1. lead zinc tungstate (I4mm, #107): r2SCAN+rVV10 volume 13.2 Å³ per atom
2. ThIrSi (I4₁md, #109): r2SCAN meta-GGA volume 21.0 Å³ per atom
3. ThRu₂SiC (Cmcm, #63): r2SCAN meta-GGA planar-surface αs 47 %, localized surface plasmon resonance quality factor −ε1/ε2 at 450 nm 0.00, spectral reflectance at 450 nm 51 %, reflectance difference between polarizations at 450 nm 15 points
4. LiTiPt₂ (I4/mmm, #139): r2SCAN meta-GGA width of the photon-energy range with indefinite permittivity 0.00 eV, chroma 6, CIELAB lightness 80, redness (a*) -2, CIE b* 6, minimum principal-axis plasma energy ħω_p,min 2.40 eV
5. CaLa2Se4 (I-42d): DD-r2SCANH with spin-orbit coupling calculated band-gap energy 2.75 eV
6. LiPd₂In (Fm3̄m, #225): r2SCAN meta-GGA magnetic moment per atom 0.00 Bohr magnetons per atom
7. NiAs-type RhBi: r2SCAN meta-GGA volume 21.1 Å³ per atom; vs observed: volume 20.55 Å³/atom (diffraction)
8. MgVN₂ (R3̄m, #166): r2SCAN meta-GGA calculated band-gap energy 0.00 eV
9. MgRh₂O₄ (P2/m, #10), temperature: 300, grain: 20: r2SCAN meta-GGA phonon thermal conductivity κph in the direction where it is highest, from the Boltzmann equation with r2SCAN at 300 K 26.88 W m-1 K-1, lattice contribution to the thermal conductivity at 300 K (directional average, single isotope per element, r2SCAN + BTE) 18.89 W m-1 K-1, Γ_4ph/Γ_total of heat-carrying phonons at 300 K (r2SCAN, BTE) 7 %, cutoff MFP giving half of the total lattice thermal conductivity at 300 K by the BTE with the r2SCAN meta-GGA 30.2 nm
10. Ca2C6Te (P-3m1): DFT (PBE) E_form -0.41 eV/atom
11. TlP₂ON₃ (Ima2, #46): r2SCAN meta-GGA calculated band-gap energy 3.35 eV
12. LaIr3B2 (P6/mmm): r2SCAN meta-GGA magnetic moment per atom 0.00 Bohr magnetons per atom
13. Cu₃Si₅P₈ (C2, #5): a learned potential, quasi-harmonic to first order, on a structure that the potential relaxed and DFT didn't MLIP-predicted CLTE at T = 300 K, averaged over the three axes 4.6 10⁻⁶/K, average linear CTE (300–1000 K, MLIP) 5.7 10⁻⁶/K, Grüneisen parameter γ at 300 K (MLIP) 0.76, MLIP-predicted isochoric thermal pressure coefficient at 300 K 1.45 MPa/K
14. YCuTe2 (P63mc): r2SCAN+rVV10 conduction-band effective mass 0.56 m₀
15. Ba2Mg3SiAs2 (P63/mmc): r2SCAN+rVV10 with independent particles and HSE06's gap, where absorption reaches 1 per μm (remark: by direct transitions alone, 0.61 eV above the indirect gap) E(α = 1 μm⁻¹) 1.24 eV
16. CdSiP2 (I-42d): HSE06 hybrid DFT calculated smallest valence-to-conduction band separation at the same k-point 2.02 eV, density 3.96 g/cm3, formation energy ΔEcp relative to the most competing phases -105 meV/atom; vs observed: smallest direct gap 2.71 eV (chalcopyrite, 90 K, thermoreflectance), density 4 g/cm³ (chalcopyrite)
17. Mg3Al2N4 (P-3m1): r2SCAN meta-GGA E_form -1.05 eV/atom
18. BaAg2GeAs (I4mm): r2SCAN meta-GGA minimum over directions of the r2SCAN phonon-limited resistivity ρ at 300 K 23.94 μΩ·cm, ratio of the largest to the smallest principal resistivity calculated with r2SCAN 1.04, r2SCAN electron-phonon resistivity at 77 K in the Ziman approximation 5.00 μΩ·cm, r2SCAN phonon-limited TCR at 300 K 0.35 % per K, Drude mean free time of electrons at 300 K from the r2SCAN functional 12.4 fs, r2SCAN plasma frequency 4.04 eV
19. cubic BaF2 (Fm-3m): optB86b-vdW E_form -4.05 eV/atom; vs observed: formation enthalpy -1207.1 kJ/mol (298 K)
20. sodium tin bromide (P6₃, #173): DD-r2SCANH with spin-orbit coupling calculated band-gap energy 3.23 eV
21. NaTlS2O6 (R3m): a learned potential, harmonic, on a structure that the potential relaxed and DFT didn't wavenumber of the lowest-lying q = 0 optical phonon computed with an ML potential (negative for an unstable mode) 57 cm⁻¹, maximum phonon frequency at Γ from a machine-learned interatomic potential (no NAC) 1260 cm⁻¹, MLIP-predicted frequency of the softest cell-doubling mode (negative for an unstable mode) 35 cm⁻¹, imaginary soft-mode frequency from an ML potential (most negative value, 0 if none) 0 cm⁻¹, maximum phonon frequency (machine-learning potential) 1319 cm⁻¹, ⟨ωph⟩ (ML potential) 442 cm⁻¹
22. Sc₃In₃SnSe₇ (R3, #146): r2SCAN+rVV10 frequency of the softest optical mode at the Brillouin-zone center 34 cm⁻¹, maximum phonon frequency ω_max at Γ (with NAC) 276 cm⁻¹
23. I₃Cl (Pmmn, #59): r2SCAN+rVV10 magnetic moment per atom 0.00 Bohr magnetons per atom
24. Hf2NiP (Amm2): DFT (PBEsol) resistivity of a square wire of width 8 nm at 300 K 40.5 μΩ·cm
25. BaPb₄(PO₄)₃(OH) (P6₃, #173): r2SCAN meta-GGA volume 14.8 Å³ per atom
26. CaTiOF₄ (P2₁/c, #14): r2SCAN meta-GGA density 3.08 g/cm3, formation energy ΔEcp relative to the most competing phases 9 meV/atom, cohesive energy Ec 5.72 eV/atom
27. Ca₂Ti₃O₈ (P2/m, #10): r2SCAN, of the electrons alone, at long wavelengths index of refraction 2.074, birefringence magnitude 0.297
28. Rb2AgCuI4 (I-42m): r2SCAN meta-GGA E_form -0.96 eV/atom
29. KCuTe₂ (P4/nmm, #129): r2SCAN meta-GGA volume 29.6 Å³ per atom
30. NiAs-type nickel(II) telluride (P6₃/mmc, #194): r2SCAN+rVV10 density 8.59 g/cm3, formation energy ΔEcp relative to the most competing phases 35 meV/atom, cohesive energy Ec 3.88 eV/atom, total DOS at the Fermi energy 0.65 per eV per atom; vs observed: density 8.37 g/cm³ (NiAs type, X-ray density, X-ray powder diffraction), cohesive energy 660 kJ/mol, or 3.42 eV per atom (heats of formation)
31. CuScTeSe (P21/m): HSE06 hybrid DFT E_form -1.18 eV/atom
32. In₂SiS₄ (I222, #23): r2SCAN+rVV10 conduction-band effective mass 0.74 m₀